DD-r2SCANH with spin-orbit coupling predicts that As6S5 (P1) has a minimum direct energy gap less the fundamental gap with the dielectric-dependent hybrid DD-r²SCANH of 0.09 eV.
r2SCAN gives Rb4Ba4TiNb2WO15(O2) (P1) a self-trapped hole (STH) level above Ev of 2.58 eV and a hole self-trapping energy of 1.32 eV.
r2SCAN predicts that the (100) face of NbCu3Po4 (P-43m) (remark: may be polar) has a surface energy of 0.46 J m⁻².
r2SCAN predicts that Zr15WO9N16 (R3) has a computed band gap of 2.33 eV.
r2SCAN gives NaLa3Tl4 (Im-3m) an average volume per atom of 30.7 A^3/atom.
r2SCAN predicts that Ti2Ta9S2 (I4/mmm) has a magnetic moment per atom of 0.00 μB/atom.
r2SCAN+rVV10 gives Ag2HgSiSe3S (Cm) a magnetic moment per atom of 0.00 μB/atom.
r2SCAN+rVV10 predicts that Zr2O2SeS (P4/nmm) has a crystal density of 6.30 g/cm3, a formation energy with respect to competing phases of 17 meV atom⁻¹ and an atomization energy per atom of 6.65 eV/atom.
r2SCAN predicts that Sr4Ti3GeO12 (P4/mmm) has a magnetic moment per atom of 0.00 μB/atom.
r2SCAN predicts that RbAsN2 (I-42d) has a magnetic moment per atom of 0.00 μB/atom.
r2SCAN gives VFe7Co4 (Immm) an average volume per atom of 11.6 A^3/atom.
r2SCAN gives the (111) face of Ba2Sc2O5 (Cmmm) a surface energy of 0.92 J m⁻².
r2SCAN predicts that massicot (plumbous oxide) has a computed lowest direct bandgap of 2.91 eV. Experiment gives PbO (P4/nmm) a smallest direct gap of 2.84 eV (300 K, optical absorption).
r2SCAN predicts that W10FeAl (P3m1) has a bulk elastic modulus of 276 GPa.
r2SCAN gives Zr4Ge3Si5 (I-4m2) an average volume per atom of 17.3 A^3/atom.
HSE06+D3 gives ErGeSe3 (R-3) an average volume per atom of 25.4 A^3/atom.